DFT results

## Li2Mn2GaTe5 [P21]
r2SCAN results
bulk modulus: 30 GPa

## tetragonal ReFe4 [I4/mmm]
r2SCAN results
bulk modulus: 219 GPa

## monoclinic BaVO(H2PO4)(PO4)·H2O [P21/c]
r²SCAN+U results
bulk modulus: 61 GPa

## Sc5Zr2S8 [I4/mmm]
r²SCAN+rVV10 results
bulk modulus: 106 GPa

## orthorhombic Cu2ZnO3 [F222]
r²SCAN+U results
bulk modulus: 149 GPa

## hexagonal TiVSn [P63/mcm]
r2SCAN results
bulk modulus: 97 GPa

## AgAlO2 [C2/m]
r2SCAN results
bulk modulus: 73 GPa

## orthorhombic Ni2B (dinickel boride) [Fddd]
r2SCAN results
bulk modulus: 278 GPa
observed: Ni2B (I4/mcm): bulk modulus 236.8 GPa (powder, high-pressure X-ray diffraction)